DFT results

TaMo₂CrN₄ (P6̄m2, #187) was studied in DFT (PBEsol), where its D(E) averaged from about 0.4 eV below to about 0.4 eV above EF equals 0.472 states/eV per atom.
Within optB86b-vdW, TiTa (100) (Cmmm, #65) (9.7 Å film) is found to have a workfunction of 3.7 eV.
Within DFT (PBEsol), a substitutional Ag impurity at the Pt site (Ag(Pt)) in PtPd₂NiSi₂ (P4̄m2, #115) (1 in 4) is found to have an energy of substitution of 1.7 eV.
Within DFT (PBE), LaNi₂SnSi (100) (I4mm, #107) (8.5 Å film) is found to have a D(E) averaged from about 0.2 eV below to about 0.2 eV above EF of 0.656 states/eV per atom.
A neutral Ge-site vacancy (V(Ge)) (site 1 of 2) in SiGe₂N₄ (P2₁/m, #11) (28-atom cell, from the pure elements) was studied in PBE+D3(BJ) (remark: doubtful: it includes the strain energy of another functional's geometry), where its formation energy E_f equals 9.2 eV.
Within DFT (PBEsol), a freestanding sheet of Sc₂SeTe₂ is found to have a cell length a of 4.006 Å and a thickness between the outermost atoms of 6.651 Å.
Within r2SCAN meta-GGA, Pt (110) (Fm3̄m, #225) (5.6 Å film) is found to have a workfunction of 5.6 eV. Experimentally, the (110) surface of Pt (Fm-3m) has a work function of 5.4 eV ((110) face).
A neutral Se-site vacancy (V(Se)) (site 2 of 2) in Sn₂S₃Se (Cm, #8) (24-atom cell, from the pure elements) was studied in DFT-LDA (remark: doubtful: it includes the strain energy of another functional's geometry), where its formation energy E_f equals 1.5 eV.
TiVSi₄ (001) (P2/c, #13) (5.8 Å film) was studied in DFT (PBE), where its D(E) averaged from about 0.2 eV below to about 0.2 eV above EF equals 0.621 states/eV per atom.
The (100) surface of GaAlWO6 (P-421m) (6.9 Å film) was studied in DFT (PBEsol) (remark: doubtful: it includes the strain energy of another functional's geometry), where its specific surface energy equals 1.3 J/m^2.
Within PBE+D3(BJ), a sheet of PdNb2S6 (C2/m) (2 layers) is found to have a mean nearest-neighbour (NN) spacing of 2.400 Å, a thickness between the outermost atoms of 9.385 Å and an average spacing between adjacent layers of 5.725 Å.
Within DFT (PBE), the (101) surface of C16 Zr2Ni (I4/mcm) (10.2 Å film) is found to have a specific surface energy of 1.7 J/m^2.
Within TPSS, a freestanding sheet of Sb₃GaSe₄Te₂ (remark: doubtful) is found to have an ionization potential of 4.9 eV.
ZnAgZr₄ (Cmmm, #65) was studied in PBE+D2 (remark: doubtful: it includes the strain energy of another functional's geometry), where its enthalpy of formation equals -0.1 eV per atom.
Within DFT (PBE), BeFeNi₂ (P4/mmm, #123) is found to have a magnetic moment per atom of 0.8 Bohr magnetons per atom.
Nb₂CN (100) (C2/m, #12) (13.4 Å film) was studied in DFT (PBE), where its workfunction equals 3.5 eV.
Within PBEsol+D3(BJ), AgCuS₂ (010) (P2₁/c, #14) (9.3 Å film) is found to have a workfunction of 5.5 eV.
Within DFT (PBEsol), Hf₂ZrTi₂N₅ (I4/mmm, #139) is found to have an enthalpy of formation of -1.9 eV per atom.
Sc2InAlN4 (Pmm2) was studied in rev-vdW-DF2, where its conduction-band effective mass equals 0.54 mₑ.
LiCuCl₂ (112̄0) (P3m1, #156) (7.8 Å film) was studied in r2SCAN meta-GGA, where its ionization potential equals 5.4 eV.
Within DFT-LDA, a neutral P-site vacancy (V(P)) (site 1 of 5) in In₄AlP₅ (Cm, #8) (30-atom cell) (remark: doubtful) is found to have a net spin magnetic moment per cell of 0.000 μ_B and a max. atomic spin moment ms of 0.000 μ_B.
In₂Ga₃As₅ (100) (I4̄m2, #119) (6.2 Å film) was studied in DFT (PBEsol) (remark: doubtful: the gap is so narrow that the bands may be crossed or inverted), where its calculated min. direct gap equals 0.574 eV. In experiments on Ga0.6In0.4As (alloy, F-43m), the band gap is 0.9 eV (polycrystal, direct, n-type, extrapolated to 0 K, optical absorption).
Within DFT (PBEsol), BiSbSTe₂ (010) (Cm, #8) (8.4 Å film) is found to have an ionization potential of 4.7 eV.
Within HSE06@PBE, a freestanding sheet of HfZrSSe₃ (Pm, #6) (1 layer) is found to have a calculated min. direct gap of 1.412 eV.
Pb₂ZrTiO₆ (Amm2, #38) was studied in DFT (PBEsol), where its calculated E_gap equals 2.2 eV.
A neutral Br vacancy in MoSBr (F-43m) (24-atom cell) was studied in DFT (PBE) (remark: doubtful: the moment doesn't fit the electron count, so bands are partly filled on this k-mesh), where its net spin magnetic moment per cell equals 0.665 μ_B and its max. atomic spin moment ms equals 0.162 μ_B.
Within DFT (PBEsol), TaNb₅N₆ (P6̄, #174) is found to have a calculated E_gap of 0.0 eV.
Within r2SCAN meta-GGA, Ta3SeS3 (Cm) (remark: doubtful: it includes the strain energy of another functional's geometry) is found to have an energy relative to the composition-weighted average of Ta₃S₄ and Ta₃Se₄ in their C2/m forms of -0.953 meV/atom.
A (0001) film of Li (about 10 Å thick, with Au for the outermost Li) was studied in DFT-LDA, where its workfunction equals 4.8 eV.
Within PW91, ScInSi₂O₇ (C2, #5) is found to have a hole effective mass mh* harmonically averaged over directions of 2.362 mₑ and an energy relative to the composition-weighted average of In₂Si₂O₇ and Sc₂Si₂O₇ in their C2/m forms of 1.525 meV/atom.
A neutral Al vacancy in wurtzite AlP (P63mc) (36-atom cell) was studied in B3LYP, where its calculated largest gap near EF equals 1.738 eV, its net spin magnetic moment per cell equals 3 μ_B and its max. atomic spin moment ms equals 0.274 μ_B. Experimentally, undoped AlP (phase not stated) has a band gap of 2.45 eV (approximate).
Within DFT (PBEsol), neutral C in an interstitial position (Cᵢ) in CaMgGe₂Si₂ (R3m, #160) (24-atom cell) is found to have a maximum host-atom displacement Δr_max of 0.699 Å.